Computed values

At the r²SCAN level, Ta2HfNbCo6Ga2 (space group P3m1, #156) shows a DOS within ~0.4 eV of EF of 1.139 states/eV per atom.
According to PET-OMat-S (machine-learned potential), ZrCrN2 (space group P4/mmm, #123) has a c44 of 101.2 GPa, a Poisson's ratio (Voigt–Reuss–Hill average) of 0.242, a longitudinal acoustic velocity (polycrystalline average) of 7.526 km/s, a polycrystalline transverse sound velocity of 4.391 km/s and a Debye temperature from elastic wave velocities of 653.8 K.
According to PBE, ZnCuRh4O8 (space group F-43m, #216) (-1.2% biaxial strain in the (111) plane) has a DOS within ~0.4 eV of EF of 0.393 states/eV per atom and a strain energy per atom of 2.526 meV/atom.
At the revPBE+D3(BJ) level, theta-aluminum(III) oxide (-1% biaxial strain in the (001) plane) shows an average volume per atom of 9.2 Å³/atom. Experimentally, unstrained Al2O3 (C2/m) has a volume of 9.37 Å³/atom (diffraction).
According to PBE, Ni6Al7In2 (space group R3) has a computed band gap Eg of 0.00 eV.
According to PBEsol, ordered In0.5Ga0.5Sb (space group P3m1, #156) (-2% biaxial strain in the (0001) plane) has a strain energy per atom of 8.229 meV/atom and an average in-plane normal stress (+ tensile, − compressive) of -2.122 GPa.
At the LDA level, wurtzite indium monoarsenide (space group P63mc, #186) (remark: without LO-TO splitting) shows a maximum zone-center phonon frequency (no LO-TO splitting) of 222 cm⁻¹. Experimentally, InAs (P63mc) has a highest zone-centre phonon of 217.2 cm⁻¹ (nanostructure, 78 K, Raman scattering).
At the r²SCAN+D3(BJ) level, ordered Ga0.5Al0.5N (space group Cm, #8) shows an electron effective mass m* of 0.26 m₀.
According to PBEsol, TiPdZn2 (space group P4/mmm, #123) (+0.8% biaxial strain in the (100) plane) has a DOS within ~0.2 eV of EF of 0.822 states/eV per atom, an average Fermi velocity of 3.465 10⁵ m/s, a strain energy per atom of 0.432 meV/atom and an average in-plane normal stress (+ tensile, − compressive) of 0.605 GPa.
At the PBEsol level, Na2CoNiO4 (space group P-3m1, #164) (-1.6% biaxial strain in the (0001) plane) shows a strain perpendicular to the (0001) plane of 1.065 %.
At the PBEsol level, NbTaSiGe (space group Pmm2, #25) (at 10 GPa) shows an average volume per atom of 15.3 Å³/atom.
At the PBEsol level, scandium orthotantalate (space group P-4m2, #115) shows an E_form of -3.17 eV per atom.
At the PBE0+D4 level, Na4AgF3Br2 (space group Immm) (+2% uniaxial strain along [010]) shows a computed direct band gap of 3.688 eV.
According to r²SCAN, alpha-trigermanium tetranitride (-1% biaxial strain in the (0001) plane) has an average volume per atom of 12.3 Å³/atom.
At the PBEsol level, Heusler MnRh2Ge (space group Fm-3m) shows a DOS within ~0.2 eV of EF of 0.519 states/eV per atom, an average Fermi velocity of 3.781 10⁵ m/s, a spin polarization P close to the Fermi level of 13.40 % and a largest local magnetic moment (spin contribution) of 3.619 Bohr magnetons.
According to PBEsol, magnesium monosulfide (space group P63mc, #186) (+1.5% biaxial strain in the (0001) plane) has an average volume per atom of 22.9 Å³/atom. In the lab, unstrained MgS (Fm-3m) shows a volume of 17.61 Å³/atom (diffraction).